Computed values

At the PBEsol level, TlIO3 (space group R3m) shows an atomic volume of 17.7 A^3/atom. According to HSE06, Pd3Au (space group I4/mmm) has an atomic volume of 15.6 A^3/atom. According to AM05, Mg2CdSc6Hg3 (space group Cmmm) has an electronic density of states near the Fermi level (within about 0.4 eV) of 1.024 states/eV per atom. At the HSE06+D3 level, AgH4MoNS4 (space group I-4) shows an atomic volume of 16.6 A^3/atom. According to HSE06, L10 IrMn (space group P4/mmm) (+0.75% [001] uniaxial strain) has a calculated band gap Eg of 0.00 eV. At the MACE-MPA-0 (machine-learned potential) level, In6AlN6Sb (space group R3m) (remark: without LO-TO splitting) shows a highest Γ-point phonon frequency of 663 cm⁻¹. At the PBEsol level, Pt3Rh (space group P-6m2) shows a ρ0λ within the basal plane of 4.335 10⁻¹⁶ Ω m² and a c-axis resistivity scaling figure of merit (ρ0λ) of 6.439 10⁻¹⁶ Ω m². According to r2SCAN, lithium hexafluorotitanate (space group P-31m) (remark: without LO-TO splitting) has a highest Γ-point phonon frequency of 605 cm⁻¹. According to PBEsol, MgZn3O4 (space group R-3m) has a min. optical phonon freq. at Γ (imag. as negative) of 97.47 cm⁻¹, an average lattice thermal conductivity at room temperature of 6.269 W m⁻¹ K⁻¹, an in-plane (⊥ c) lattice thermal conductivity at room temperature of 6.873 W m⁻¹ K⁻¹, a lattice contribution to the c-axis thermal conductivity at room temperature of 5.063 W m⁻¹ K⁻¹ and a Tr(κL)/3 at room temperature with zero isotopic mass variance of 6.360 W m⁻¹ K⁻¹. At the PBEsol level, Nd2PSb (space group P4/mmm) (remark: not the ground state; doubtful) shows a formation energy from the elements of -1.18 eV atom⁻¹. At the LDA level, LuZrZn6 (space group P-6m2) shows an electronic density of states near the Fermi level (within about 0.2 eV) of 0.416 states/eV per atom. At the GFN1-xTB (tight binding) level, C2SiGe3 (space group Imm2) shows an atomic volume of 16.1 A^3/atom. At the PBEsol level, CsLi2Bi (space group Pmmn) (remark: doubtful) shows an orientationally averaged effective hole mass (harmonic average) of 0.207 m0. At the SevenNet-0 (machine-learned potential) level, Lu6Al2O (space group Fm-3m) shows a formation energy from the elements of -0.84 eV atom⁻¹. At the r2SCAN+rVV10 level, InGeSbSe4 (space group R3m) ([11-20]–[0001] shear strain: +2.25%) (remark: without LO-TO splitting) shows a highest Γ-point phonon frequency of 220 cm⁻¹. At the GW (G0W0 from HSE06) level, RbSr2TaO5 (space group Immm) (fixed RbBa2TaO5 cell) shows a calculated band gap Eg of 5.16 eV. At the HSE06 level, AlCuZn2 (space group P6_3/mmc) shows a calculated band gap Eg of 0.00 eV. At the r2SCAN level, ScGaAl2N4 (space group Cmmm) (-0.75% uniaxial strain along [100]) shows a min. optical phonon freq. at Γ (imag. as negative) of 190.6 cm⁻¹. At the SG4 level, ordered In0.75Ga0.25P0.5Sb0.5 (space group R3m) shows an atomic volume of 28.2 A^3/atom. At the PET-MAD-S 1.6 (machine-learned potential) level, TaNi2Al (space group Fm-3m) (+1% (001) biaxial strain) shows a min. optical phonon freq. at Γ (imag. as negative) of 115.6 cm⁻¹. According to r2SCAN, W2IrCo (space group P4/mmm) (fixed W2IrRh cell) has an electronic density of states near the Fermi level (within about 0.2 eV) of 0.570 states/eV per atom, an average Fermi velocity of 5.264 10⁵ m/s, a direction-averaged ωp of 6.021 eV, an in-plane Drude plasma frequency of 6.526 eV, a Drude plasma energy ħω_p along the c axis of 4.857 eV and an orientationally averaged ρλ figure of merit of 9.008 10⁻¹⁶ Ω m². At the r2SCAN+D3(BJ)-ATM level, LiLuC2O6 (space group R-3) shows an atomic volume of 10.3 A^3/atom. At the PET-MAD-S 1.6+D3(BJ) (machine-learned potential) level, lithium indium disulfide (space group P-4m2) shows an atomic volume of 22.2 A^3/atom. In experiments on LiInS2 (Pna21), the volume is 22.43 Å³/atom (diffraction). According to PBEsol, ZnSnSSe (space group Cm) has a me* of 0.37 m0. According to MN12-L, Ba2Ag2SeTeCl2 (space group P4mm) has an orientationally averaged effective hole mass (harmonic average) of 0.630 m0. At the r2SCAN level, ordered Hg0.4Zn0.6Se (space group R3m) shows a mass per unit volume of 6.510 g cm⁻³, a mean nearest-neighbour distance of 2.507 Å, a lattice constant a of 4.132 Å, a lattice parameter c of 51.36 Å and an average of the 4 shortest interatomic distances from the Hg site of 2.635 Å. At the r2SCAN level, GaAl4P4Bi (space group R3m) shows a formation energy from the elements of -0.47 eV atom⁻¹. According to r2SCAN, ordered MgSiP1.5Sb0.5 (space group C2) (remark: doubtful) has a static relative permittivity of 11.1. At the HSE06 level, ScSbO4 (space group Cmmm) (-3% (010) biaxial strain) shows a calculated minimum direct band gap of 4.073 eV. At the HSE12s level, LaPd2Al (space group R-3m) shows a calculated band gap Eg of 0.00 eV. According to PBEsol, Ag3VS3Se (space group R3m) has a calculated minimum direct band gap of 0.910 eV. At the LDA level, HfTaGa (space group Fmmm) shows an atomic volume of 17.3 A^3/atom.